{"compound": "ordered Mg0.5Cd0.5Se", "space_group": "#115", "method": "LAK", "V/N [Å³/atom]": 28.4}
{"compound": "NbPtCu4", "space_group": "#216", "method": "PET-OMat-S (machine-learned potential)", "V/N [Å³/atom]": 13.2}
{"compound": "HfZr2Ru3", "space_group": "#123", "method": "HSEsol", "V/N [Å³/atom]": 16.7}
{"compound": "Ru2NiAl3", "space_group": "P-3m1", "method": "optB88-vdW", "V/N [Å³/atom]": 13.1}
{"compound": "Mg3Mn2HgS6", "space_group": "#156", "method": "LDA+U", "remark": "not the ground state", "V/N [Å³/atom]": 22.4}
{"compound": "MoCdInF6", "space_group": "#149", "method": "r2SCAN", "V/N [Å³/atom]": 18.2}
{"compound": "AgCu2", "space_group": "#139", "method": "optPBE-vdW", "V/N [Å³/atom]": 14.2}
{"compound": "GeSi2", "space_group": "I41/amd", "method": "LDA", "V/N [Å³/atom]": 20.5}
{"compound": "BaCu2GeS4", "space_group": "#152", "system": "at 3 GPa", "method": "PBEsol", "V/N [Å³/atom]": 20.1, "experiment": "BaCu2GeS4 (P31) at ambient pressure: volume = 21.65 Å³/atom (diffraction)"}
{"compound": "CsRbCa2AsSb", "space_group": "P4mm", "method": "PBEsol", "V/N [Å³/atom]": 37.8}
{"compound": "ordered AlP0.5As0.5", "space_group": "#26", "system": "at 4 GPa", "method": "GFN1-xTB (tight binding)", "V/N [Å³/atom]": 20.4}
{"compound": "barium silicide", "space_group": "#212", "method": "PBEsol+D3(BJ)-ATM+SOC", "V/N [Å³/atom]": 23.8, "experiment": "BaSi2 (P-3m1): volume = 25.20 Å³/atom (diffraction)"}
{"compound": "GaAl2Bi3", "space_group": "#31", "method": "PET-OMat-S (machine-learned potential)", "V/N [Å³/atom]": 33.7}
{"compound": "Ge3Se", "space_group": "#63", "method": "optPBE-vdW", "V/N [Å³/atom]": 21.9}
{"compound": "Na4Be4As3P", "space_group": "#107", "method": "PBEsol", "V/N [Å³/atom]": 16.7}
{"compound": "TaAuZn2", "space_group": "#225", "method": "MACE-MPA-0 (machine-learned potential)", "V/N [Å³/atom]": 15.8}